Computed values

ordered Mg0.5Cd0.5Te [P3m1, No. 156], (11-20) surface | r2SCAN+rVV10 | surface energy σ: 0.39 J/m2
SrCo2V2O8 [I41cd] | r2SCAN+U | maximum local magnetic moment: 2.58 μB | volume magnetization μ_0M: 0.00 T | E(lowest non-FM order) − E(FM): -14 meV per magnetic atom
LiBSe2 [I-42d] | r²SCAN | V/N: 17.8 A^3/atom
Sr16Co7SnTe8O48 [P-1] | r2SCAN+U | shear modulus of elasticity: 60 GPa | tensile modulus: 157 GPa
AlB15As8P8 [C2, No. 5] | r2SCANh | computed band-gap energy: 1.64 eV
ordered SiSe0.75S0.25 [Pmn2_1, No. 31] | HSE06 | computed smallest direct band-gap energy E_g,dir: 0.61 eV | computed E_g (with SOC): 0.56 eV | theoretical density: 3.81 g/cm³ | energy relative to competing phases: 567 meV atom⁻¹
CuPd5S8 (copper palladium sulfide) [F-43m, No. 216], (310) surface | r²SCAN | surface energy σ: 0.70 J/m2
PdRh2Te6 [C2/m] | r2SCAN+rVV10 | crystal elongation from the Wulff construction: 1.21 | flatness of the minimum-surface-energy crystal shape: 1.287 | largest {hkl} Wulff area fraction: 29 % | Wulff-shape surface energy Σγ_hkl A_hkl/ΣA_hkl: 0.68 J/m2 | ΔE_f (5 nm particle): -0.270 eV per atom | sphericity (Wulff construction): 0.91
MgHf4N5 (magnesium hafnium nitride) [C2/m, No. 12] | r²SCAN | V/N: 11.4 A^3/atom
CaZnBi2 [I4/mmm] | r²SCAN | computed band-gap energy: 0.00 eV
DyCo2Ge2 (dysprosium cobalt germanide) [I4/mmm, No. 139], (105) surface | r²SCAN | surface energy σ: 1.44 J/m2
Sc7Ag8YBa16O32 [I4/mmm, No. 139], (100) surface | r²SCAN | surface energy σ: 0.97 J/m2
yttrium oxytungstate (Y2WO6) [P2/c, No. 13] | HSE06 | computed band-gap energy: 4.86 eV
HgCd2Te3 [Cc] | HSE06 with spin-orbit coupling where it matters, at 300 K | hole density-of-states effective mass (HSE06): 0.71 mₑ
Ti3GaO [Cmcm] | LDA | bulk modulus B: 178 GPa
ordered IrSb0.125As2.875 [Pm, No. 6], (011) surface | r²SCAN | surface energy σ: 1.38 J/m2
MgSiO3 [Pbcn] | r²SCAN | V/N: 10.8 A^3/atom [observed: volume = 11.19 Å³/atom (diffraction)]
Sr-Pd-Cu compound SrPdCu [Imma, No. 74], (011) surface | r²SCAN | surface energy σ: 0.75 J/m2
In2AlSb3 [I-4m2] | HSE06 with spin-orbit coupling where it matters, averaged at 300 K, over all directions | HSE06 mean hole effective mass m_h*: 0.28 mₑ
3C-SiC [F-43m], Co on Si's site | r2SCAN, against HSE06's band edges | donor level below the CBM: 0.81 eV | E_A − E_V: 1.84 eV | min(E_T − E_V, E_C − E_T) for the deepest defect level: 0.81 eV
Y-Zr-Ga compound YZrGa [P6_3/mmc, No. 194] | r²SCAN | computed band-gap energy: 0.00 eV
Pd7Au [Fm-3m] | r²SCAN | maximum local magnetic moment: 0.37 μB | volume magnetization μ_0M: 0.21 T | unsigned degree of spin polarisation at E_F: 49 % | E(lowest non-FM order) − E(FM): 6 meV per magnetic atom
Rb3KCdCl6 (rubidium potassium cadmium chloride) [R-3c, No. 167] | r2SCAN+rVV10 | formation energy from the elements: -2.10 eV per atom
BeSiO3 [P2_1, No. 4] | HSE06 | computed band-gap energy: 7.58 eV
SrRu2O6 [P-31m], neutral O vacancy | r²SCAN | change in total supercell magnetisation on introducing a vacancy: 0.00 μB
Ca4Ti4O11 [P1] | r²SCAN | V/N: 11.9 A^3/atom
FeCaP2O7 [P-1, No. 2] | r2SCAN+U | theoretical density: 3.53 g/cm³ | energy relative to competing phases: -2 meV atom⁻¹
Ca2Pd5P2 [P4/mmm], (001) surface | r²SCAN | work function φ: 2.17 eV
Pd-Zn compound Pd4Zn [R-3m, No. 166] | r²SCAN | theoretical density: 11.14 g/cm³ | energy relative to competing phases: 77 meV atom⁻¹ | cohesion energy: 3.79 eV per atom | total density of states (TDOS) at E_F: 0.72 per eV per atom
half-Heusler yttrium palladium bismuthide | r²SCAN | formation energy from the elements: -1.05 eV per atom
Ti3C2P [P6_3/mmc, No. 194] | r²SCAN | shear modulus of elasticity: 147 GPa | tensile modulus: 359 GPa
ordered Sn0.125Ge0.875 [P-43m, No. 215], Mg at an interstitial site | r²SCAN (remark: sensitive to the k-mesh) | E_b of one added Mg atom: -1.71 eV | insertion voltage for a single Mg atom: -0.85 V